* Ta4InGeN2 (space group P-6m2): PET-OMat-S (machine-learned potential) C44 104.8 GPa, Voigt-Reuss-Hill Poisson ratio ν_VRH 0.302, longitudinal sound speed in the polycrystalline material 4.439 km/s, vt (polycrystal) 2.364 km/s, elastic-constant Debye temperature TD 318.7 K
* InAsO2 (space group R-3m), with the lattice vectors of InScO2: DFT-LDA (remark: without LO-TO splitting) highest-frequency Γ mode without LO–TO splitting 564 cm-1
* TaPd2Zn (space group P4/mmm): GGA-PBEsol lowest ω_opt(Γ) (< 0 if imaginary) 115.8 cm-1, ρph(300 K) in the ab plane 10.97 μΩ cm, phonon-limited electrical resistivity ρc at 300 K 9.944 μΩ cm, electron-phonon coupling strength λ 0.290, electron mean free path λ (300 K) 10.61 nm
* Y2HfIn2 (space group Immm): HSE computed bandgap energy 0.00 eV
* Fe5Ga (space group Cmmm), -1.6% (001) biaxial strain: MS-PBEl near-Fermi-level density of states (DOS, window half-width ≈ 0.2 eV) 0.612 states/eV per atom, DOS spin polarization near EF -20.43 %, largest atomic spin magnetic moment 2.552 μ_B
* Ag2AlBO4 (space group I-4): DFT-LDA electron effective mass m* 0.39 m₀
* KLi2P (space group R-3m): PET-OMAD-S+D3(BJ) (machine-learned potential) E_f -0.59 eV per atom
* Rh (space group P63/mmc), +1% biaxial strain in the (0001) plane: PET-OMat-S (machine-learned potential) volume 14.2 Å³ per atom; vs observed: unstrained Rh (Fm-3m): volume = 13.75 Å³/atom (diffraction)
* Mg3V2O8 (space group Cmce), +1.5% biaxial strain in the (100) plane, other dimensions held: r2SCAN+rVV10 energy difference ΔE with respect to the unstrained lattice 4.581 meV per atom, mean in-plane stress (negative in compression) 4.372 GPa
* HfCo2Si2 (space group I4/mmm): GGA-PBEsol computed bandgap energy 0.00 eV
* PS (space group C2/c): rVV10 (remark: without LO-TO splitting) highest-frequency Γ mode without LO–TO splitting 436 cm-1
* stannite-type copper cobalt tin sulphide: MGGAC (remark: not the ground state) largest atomic spin magnetic moment 2.460 μ_B
* hcp cobalt metal, +1.5% shear, axes [1-100] and [0001]: AM05 magnetization M 1.61 μB per atom; vs observed: unstrained Co (P63/mmc): saturation moment per atom = 1.7 μB (0 K)
* Nb8Ag (space group I4/mmm): GFN1-xTB (tight binding) (remark: without LO-TO splitting) highest-frequency Γ mode without LO–TO splitting 206 cm-1
* MnCo2Pd (space group P4mm), 9 GPa: r2SCAN+rVV10 volume 12.1 Å³ per atom
* Sn4TiS4Se6 (space group P3m1), 4 GPa: MGGAC computed minimum direct energy gap 0.646 eV
* LiNbPtHg (space group F-43m): GGA-PBEsol computed bandgap energy 0.78 eV
* HfTaNbIr (space group F-43m): r²SCAN E_f -0.47 eV per atom
* HgBi2F8 (space group C2/m): GGA-PBEsol volume 15.4 Å³ per atom
* RuAsO4 (space group I41md): r²SCAN volume 10.1 Å³ per atom
* ZrTa2Ti3 (space group P4/mmm): PBEsol+DMFT largest long-lived d-shell local moment in the paramagnetic state 0.283 μ_B, maximum equal-time d-shell moment 1.655 μ_B, ratio of the quasiparticle effective mass to the band mass 1.137
* LaPd2In (space group R-3m): PET-OMAD-S (machine-learned potential) (remark: without LO-TO splitting) highest-frequency Γ mode without LO–TO splitting 169 cm-1
* BaCa2Br6 (space group P-31m), uniaxially strained by +2.4% along [0001]: HSE06+BSE binding energy of the first direct exciton 0.816 eV, lowest bright exciton energy 5.139 eV, refractive index at 589 nm including excitonic effects 1.909
* ZrPdP (space group P-62m): HSE near-Fermi-level density of states (DOS, window half-width ≈ 0.2 eV) 0.566 states/eV per atom